DFT results

We ran MS2 on the (110) face of chromatite (CrCaO₄) (7.8 Å film) (remark: doubtful) and found that its conduction band minimum below the vacuum level is 5.2 eV.

We ran r2SCAN+D3(BJ) on a sheet of HfSnSe4 (space group P2/m) (2 layers) and found that its electronic density of states near the Fermi level (within about 0.2 eV) is 0.168 states/eV per atom.

We ran HSE06@PBE on orthorhombic Sb₂Te₃ (space group Pnma) (remark: doubtful) and found that its calculated band gap is 0.7 eV. In experiments on Sb2Te3 (R-3m), the band gap is 0.3 eV (300 K).

We ran GGA-PBE on orthorhombic Ni₂CoFe(110) (space group Pmm2) (4.1 Å film) and found that its magnetic moment is 1.5 μB per atom.

We ran optB86b-vdW on orthorhombic TiZrN₂(010) (space group Pmmn) (8.9 Å film) (remark: doubtful: it includes the strain energy of another functional's geometry) and found that its surface formation energy is 1.7 J/m^2.

When hexagonal BiNa₃(0001) (space group P6₃/mmc) (14.0 Å film) is calculated with HSE (remark: doubtful: the k-mesh, or the interpolation on it, may be too coarse), the electron work function is 4.0 eV.

When the (010) surface of Bi2Sb2S3Te3 (space group Cm) (4.1 Å film) is calculated with GGA-PBE, the calculated direct gap E_g,dir is 1.525 eV.

We ran PBE0@PBE on the (100) face of low cristobalite (SiO₂) (5.1 Å film) and found that its calculated band gap is 8.3 eV. As measured, bulk SiO2 (amorphous, fused silica) has a band gap of 9.0 eV (298 K).

When a P dopant on an O site (site 8 of 8) in triclinic ZrHf₃O₈ (space group P1) (1 in 16) is calculated with LDA, the total magnetic moment per cell is 1 μ_B and the maximum local spin moment is 0.299 μ_B.

When a Ta dopant on a Nb site in tetragonal ScSi₂NbO₈ (space group I-4m2) (1 in 4) is calculated with GGA-PBEsol, the substitution energy E_sub is -0.7 eV.

We ran GGA-PBEsol on a neutral vacant Si site (next to 4 Si) in monoclinic GeSi₃ (space group C2) (24-atom cell) and found that its mean radial shift ⟨Δr⟩ of the defect's first neighbours (negative if inward) is -0.266 Å and its largest host-atom relaxation distance is 0.618 Å.

We ran PET-OMAD-S (machine-learned potential) on cubic ZnIn2S4 (space group Fd-3m) and found that its volume is 21 A^3/atom. Measurements on ZnIn2S4 (Fd-3m) find a volume of 21.21 Å³/atom (diffraction).

We ran GGA-PBEsol on Al4P3As (space group Pm) and found that its calculated width of the largest electronic gap close to E_F is 1.620 eV and its calculated ε(lowest unoccupied) − ε(highest occupied) is 1.620 eV.

We ran HSE on corundum-type In₂O₃(0001) (4.8 Å film) and found that its conduction band minimum below the vacuum level is 3.9 eV. When In2O3 (Ia-3) is measured, the electron affinity is 4.5 eV.

We ran r2SCAN+D4 on an atomically thin sheet of monoclinic In₆TeSSe₄ (space group Cm) (1 layer) and found that its hole effective mass m_h* harmonically averaged over directions is 0.316 m0.

We ran r²SCAN on rhombohedral Al₅P₂As₃ (space group R3m) and found that its a-axis length is 3.956 Å and its c-axis lattice parameter is 48.45 Å.

We ran GGA-PBEsol on Cd substituting for In (site 2 of 6) in In6As5Sb (space group P3m1) (16.7% Cd) (remark: doubtful) and found that its total magnetic moment per cell is 0.186 μ_B and its maximum local spin moment is 0.042 μ_B.

When trigonal Ti₃HfS₈ (space group P-3m1) is calculated with GGA-PBE, the electronic density of states near the Fermi level (within about 0.4 eV) is 0.172 states/eV per atom.

We ran PW91 on NaLiNb2O6 (space group R3) and found that its compression modulus is 101 GPa.

We ran GGA-PBEsol on rhombohedral IrSr₃NaO₆ (space group R-3c) and found that its mass per unit volume is 6.277 g/cm3, its average distance from each atom to its closest neighbor is 2.166 Å, its a-axis length is 9.558 Å, its c-axis lattice parameter is 11.52 Å and its mean Na–neighbor distance (6 nearest neighbors) is 2.366 Å. In experiments on IrSr3NaO6 (R-3c), a = 9.638, c = 11.585 Å (K4CdCl6 type).

We ran r²SCAN on the (110) surface of TaW (space group Cmme) (9.2 Å film) and found that its electron work function is 4.0 eV.

We ran GGA-PBEsol on a neutral In interstitial in hexagonal InMg₅ (space group P-62m) (36-atom cell) and found that its electronic density of states near the Fermi level (within about 0.4 eV) is 0.393 states/eV per atom.

When the (010) surface of Mg3ZnO4 (space group C2/m) (7.5 Å film) is calculated with GGA-PBEsol, the surface formation energy is 2.1 J/m^2.

When an atomically thin sheet of W₂Te₃S is calculated with SevenNet-0 (machine-learned potential), the enthalpy of formation is -0.4 eV atom⁻¹.

We ran RPBE on a neutral C interstitial in Re2C (space group P63/mmc) (24-atom cell, Re-rich) (remark: doubtful: it includes the strain energy of another functional's geometry) and found that its energy of formation is 3.6 eV.

We ran LDA on wurtzite CdTe(10-10) (space group P6₃mc) (4.0 Å film) and found that its VBM depth below vacuum is 5.5 eV. Experimentally, CdTe (phase not stated) has an ionisation energy of 5.78 eV (p-type, quoted as hole affinity).

We ran r²SCAN on hexagonal PbFCl(11-20) (space group P6₃/mmc) (6.4 Å film) and found that its conduction band minimum below the vacuum level is 2.7 eV.

We ran GGA-PBE on a neutral vacant C site (next to 4 Ta and 2 V) in tetragonal TaVC₂ (space group P4/mmm) (32-atom cell, from the pure elements) (remark: doubtful: it includes the strain energy of another functional's geometry) and found that its energy of formation is 0.5 eV.

When an atomically thin sheet of rhombohedral GeIn₂Te₄ (space group R3m) (1 layer) is calculated with r2SCAN+rVV10, the cleaving energy is 0.3 J/m^2.

When tetragonal ZrHfSr₂O₆ (space group I4/m) is calculated with HSE06@PBE, the calculated band gap is 5.7 eV.

We ran GGA-PBEsol on a neutral Zn vacancy (site 3 of 3) in MgZnO2 (space group P3m1) (48-atom cell, from the pure elements) and found that its energy of formation is 4.8 eV.

We ran PET-OMat-S (machine-learned potential) on orthorhombic W₃Ge₂Si₄(010) (space group Fmm2) (13.9 Å film) and found that its surface formation energy is 1.6 J/m^2.